| Compound | Symmetry | System | Method | Theoretical bandgap energy [eV] | experiment |
|---|---|---|---|---|---|
| tetragonal Zr3Fe2Ir(110) slab | P4/mmm | 4.5 Å thick film | HISS | 0.00 | - |
| tetragonal CaMg5La4(101) slab | P4/mmm | 15.4 Å thick film | HSE03 | 0.00 | - |
| tetragonal Ba2SrMnS4O2 | I4/mmm | - | vdW-DF | 0.00 | - |
| tetragonal Ti5Zn2Al | I4/mmm | - | BEEF-vdW | 0.00 | - |
| monoclinic Ba2N2At(010) slab | C2/c | 6.6 Å thick film | r2SCAN | 0.00 | - |
| LiCdI3 | C2/m | sheet, 2 layers | HSE06+D3 | 3.79 | - |
| rhombohedral sodium indate | R-3m | - | HSE06 | 3.55 | band gap = 3.9 eV (rhombohedral delafossite, powder, diffuse reflectance spectroscopy) |
| orthorhombic SrCa3Ag3Pd | Pmm2 | - | SOGGA | 0.00 | - |
| monoclinic IrSbAs | P2_1/c | - | HISS | 1.49 | IrSbAs (phase not stated): band gap = 0.4 eV (ceramic, thermal gap, approximate, from data up to 800 K, resistivity vs temperature) |
| tetragonal ScZrIn(100) slab | I4mm | 4.9 Å thick film | HSE06 | 0.00 | - |
| CoPt2Ni3 | P3m1 | (11-20) surface, 7.9 Å film | r2SCAN | 0.00 | - |
| triclinic Ni6Au2Sn4BiSb | P1 | - | HISS | 0.00 | - |
| monoclinic YMoN3(110) slab | P2_1/m | 11.9 Å thick film | HISS+SOC | 2.86 | - |
| tetragonal FeZn2 | I4/mmm | - | mBEEF | 0.00 | - |
| orthorhombic RbSr2TaO5(010) slab | Immm | 12.5 Å thick film | HSE12s | 3.23 | - |
| cubic NaCaCoH6(110) slab | F-43m | 7.3 Å thick film | HSEsol | 4.25 | - |
| Ti2Se | C2/m | - | HISS | 0.00 | - |
| tetragonal PtRhNiAl3 | I4/mmm | - | HSE12s | 0.00 | - |
| Mg3La3Ir2Au | P-62m | - | SOGGA | 0.00 | - |
| orthorhombic Pd3Sb2 | Ibam | - | HSEsol | 0.00 | - |
| triclinic Ti5Mo(110) slab | P-1 | 5.3 Å thick film | HSEsol | 0.00 | - |
| Y5AuSe4 | I4/m | (100) surface, 13.6 Å film | HSE06 | 0.00 | - |
| trigonal BeCdSSe(11-20) slab | P3m1 | 17.1 Å thick film | LDA | 1.21 | - |
| tetragonal Pt2CuIn(100) slab | I4/mmm | 4.0 Å thick film | HSE06 | 0.00 | - |